orthorhombic Al2Te5 (Cmc21), +2% biaxial strain in the (001) plane
functional: r2SCANh+SOC
computed direct gap Eg,dir: 1.670 eV

rhombohedral ordered AlAs0.2Sb0.8 (R3m)
functional: DFT (PBEsol)
computed direct gap Eg,dir: 0.419 eV

Al3AsSb2 (I-4m2), -1.5% uniaxial strain along [001]
functional: DFT (PBEsol)
computed direct gap Eg,dir: 0.896 eV

rhombohedral ordered Cd0.5Zn0.5O (R3m)
functional: HSE06 hybrid DFT
computed direct gap Eg,dir: 1.234 eV

rhombohedral AuGaO2 (R-3m), at 15 GPa
functional: r2SCAN+rVV10
computed direct gap Eg,dir: 2.037 eV

hexagonal RbAgSe (P63/mmc), on the lattice of RbAgS
functional: SCAN
computed direct gap Eg,dir: 0.530 eV

monoclinic In3AlN3P (Cm)
functional: DFT-LDA
computed direct gap Eg,dir: 0.340 eV

hexagonal RbBaSb (P63/mmc)
functional: HSEsol
computed direct gap Eg,dir: 1.079 eV
hole conductivity effective mass (directional harmonic mean): 0.180 mₑ

Al2AsPSe8 (P1), on the lattice of Sc2AsPSe8
functional: PBE0
computed direct gap Eg,dir: 2.157 eV

rhombohedral KGaC2O6 (R-3)
functional: HSE12s
computed direct gap Eg,dir: 7.122 eV

Li3Sb (Fm-3m)
functional: GW (G₀W₀@PBE)
computed direct gap Eg,dir: 3.237 eV
observed: Li3Sb (Fm-3m): smallest direct gap = 3.1 eV (film, optical)

orthorhombic tin(II) selenide (Pnma), -1.6% uniaxial strain along [100]
functional: evGW@r2SCAN
computed direct gap Eg,dir: 1.336 eV
observed: unstrained SnSe (Pnma): smallest direct gap = 1.3 eV

tetragonal Al3P2As (I-4m2), +1% biaxial strain in the (001) plane
functional: HLE16
computed direct gap Eg,dir: 2.918 eV

monoclinic Sr2MgI6 (C2/m)
functional: HSE06 hybrid DFT
computed direct gap Eg,dir: 4.182 eV
hole conductivity effective mass (directional harmonic mean): 0.766 mₑ

Mg4Zn2S4TeSe (Cm), +3% shear strain between [001] and [010]
functional: HSE06 hybrid DFT
computed direct gap Eg,dir: 3.478 eV
strain-induced change in total energy: 1.222 meV/atom
τ_shear: 0.547 GPa

monoclinic Zn2Ge2P3Sb (C2), -2.4% uniaxial strain along [010]
functional: HSE06 hybrid DFT
computed direct gap Eg,dir: 1.389 eV
strain-induced change in total energy: 3.320 meV/atom
uniaxial stress σ (positive in tension): -1.975 GPa

trigonal AlSiP (P3m1), -3% uniaxial strain along [0001]
functional: HSE06 hybrid DFT
computed direct gap Eg,dir: 2.327 eV

monoclinic K2Na2PbO4 (C2/m)
functional: evGW0@r2SCAN
computed direct gap Eg,dir: 2.413 eV

tetragonal Ga4As2BiP (I-4)
functional: HSE12s
computed direct gap Eg,dir: 0.782 eV

Hf4PdPt3Ge4 (P-43m), on the lattice of Ti4PdPt3Ge4
functional: HSE06 hybrid DFT
computed direct gap Eg,dir: 1.368 eV

cubic Rb3TeF (Pm-3m)
functional: AM05
computed direct gap Eg,dir: 2.142 eV

Mg2HgZnS4 (P3m1), at 1 GPa
functional: OFR2
computed direct gap Eg,dir: 1.299 eV

tetragonal MgZn2S3 (I-4m2), at 3 GPa
functional: HSE06 hybrid DFT
computed direct gap Eg,dir: 3.859 eV

rhombohedral ordered In0.6Al0.4N (R3m)
functional: HSE06 hybrid DFT
computed direct gap Eg,dir: 1.338 eV
observed: In0.6Al0.4N (alloy, P63mc): optical gap = 2.3 eV (film, 298 K, apparent gap, high residual carrier concentration, optical transmittance)